DFT results

Task: estimate the PBEsol result for the (101) surface plane of SnGaPt4 (P4/mmm, No. 123) (film thickness 6.8 Å).
Answer: specific surface energy 0.94 J/m2

Task: estimate the r2SCAN result for substitutional gallium on the indium site (4-fold site) in indium dibromide (InBr2) (Pnna, No. 52) (1/16 substitution).
Answer: substitution energy E_sub -0.03 eV

Q: What does BEEF-vdW give for the (11-20) surface plane of LuRbO2 (P63/mmc, No. 194) (film thickness 5.1 Å)?
A: The ionization potential (IP) is 3.09 eV.

Task: estimate the MVS result for the (110) surface plane of Al2CuCo (Fm-3m, No. 225) (film thickness 6.1 Å).
Answer: mean density of states in a window of roughly ±0.2 eV centred on EF 0.586 states/eV per atom

Q: What does SevenNet-l3i5 (machine-learned potential) give for Fe2GeO5 (Cmcm, No. 63)?
A: The lowest q = 0 optical phonon frequency ν_opt (minus sign if imaginary) is 104.8 cm-1.

Task: estimate the PBEsol result for a neutral O vacancy in Ba2RuSnO6 (Fm-3m) (30-atom cell).
Answer: average outward displacement of the defect's nearest neighbors -0.047 Å and maximum change in position of a host atom 0.175 Å

Q: What does SevenNet-l3i5 (machine-learned potential) give for rock-salt cupric oxide?
A: The G_VRH is 36.07 GPa, the Young's modulus (Voigt–Reuss–Hill average) is 101.1 GPa, the elastic stiffness c11 is 190.9 GPa, the elastic stiffness c12 is 162.4 GPa, the elastic stiffness c44 is 65.88 GPa and the Poisson's ratio νH in the Hill approximation is 0.402.
When CuO (C2/c) is measured, the shear modulus is 47 GPa (polycrystal, measured elastic data extrapolated to full density), the Young's modulus is 125 GPa (polycrystal, measured elastic data extrapolated to full density) and the Poisson's ratio is 0.31 (polycrystal, measured elastic data extrapolated to full density).

Task: estimate the HSE06 result for Tl substituting for In (site 1 of 2) in Mg12AuIn3 (P4/mmm) (1 in 6).
Answer: mean density of states in a window of roughly ±0.4 eV centred on EF 0.382 states/eV per atom

Q: What does optB88-vdW give for the neutral barium vacancy in BiNiLaBaO6 (Cm, No. 8) (40-atom supercell, referenced to the pure elements) (remark: doubtful: it includes the strain energy of another functional's geometry)?
A: The formation energy E_f is 8.21 eV.

Task: estimate the r2SCAN+rVV10 result for substitutional tantalum on the titanium site in NiTiGe (P4/nmm, No. 129) (1/8 substitution).
Answer: mean density of states in a window of roughly ±0.4 eV centred on EF 0.543 states/eV per atom

Q: What does PBEsol give for the (0001) surface plane of Al2Fe5 (R-3m, No. 166) (film thickness 11.6 Å)?
A: The electron work function is 4.11 eV.

Task: estimate the WC result for ReB2-type ruthenium diboride (P63/mmc, No. 194).
Answer: mean density of states in a window of roughly ±0.2 eV centred on EF 0.378 states/eV per atom